Calculated properties

Compound & Space group & measured & Functional & Volume [Å³ per atom] \\
\hline
NaLiAu4 & F-43m & - & r2SCAN & 19.6 \\
Li9Zn2P2F7 & Pm & - & r2SCAN & 10.5 \\
C1b AgMgAs & - & volume 20.25 Å³/atom (diffraction) & r2SCAN & 20.1 \\
BeLi6O4 & P63mc, hexagonal & - & r2SCAN & 7.6 \\
GaLiTeS & Cc, monoclinic & - & r2SCAN & 24.7 \\
HgBa2O3 & P-6m2, hexagonal & - & r2SCAN+rVV10 & 22.1 \\
TiPdCa2O6 & P21/c, monoclinic & - & r2SCAN & 11.2 \\
IrAg2I6 & R-3, rhombohedral & - & r2SCAN+rVV10 & 31.8 \\
Zr2H & Pn-3m, cubic & - & r2SCAN & 16.8 \\
Pb2Cs2ClF5 & P4mm, tetragonal & - & r2SCAN & 25.5 \\
spinel CoCr2O4 & Fd-3m & volume 10.34 Å³/atom (diffraction) & r2SCAN+U & 10.4 \\
Zn2PCl & Pna21, orthorhombic & - & r2SCAN+rVV10 & 21.6 \\
HfLi8O6 & R-3, rhombohedral & - & HSE06 & 8.7 \\
K2NaB3F12 & P212121, orthorhombic & - & r2SCAN+rVV10 & 14.9 \\
YSeI & Pmmn & - & rev-vdW-DF2 & 34.8 \\
ordered Mg0.4Zn0.6Se & R3m, rhombohedral & - & PBE & 24.9 \\
ZrGeSb & P4/nmm, tetragonal & - & r2SCAN+rVV10 & 21.0 \\
ScLi4SeBr5 & C2/m, monoclinic & - & r2SCAN & 22.8 \\
gallium monosulfide (GaS) & C2/m, monoclinic & GaS (P63/mmc): volume 21.57 Å³/atom (diffraction) & r2SCAN+rVV10 & 22.3 \\
Ho2TaNbC4 & Imma & - & r2SCAN & 13.0 \\
SrCaPt2P2 & P-3m1 & - & r2SCAN+rVV10 & 20.7 \\
Ga3Mg & Pm-3m, cubic & - & PBE & 18.8 \\
Li2PdH2 & I4/mmm & - & vdW-DF-cx & 9.8 \\
Mg2Al3Ge4 & P-3m1 & - & r2SCAN & 19.1 \\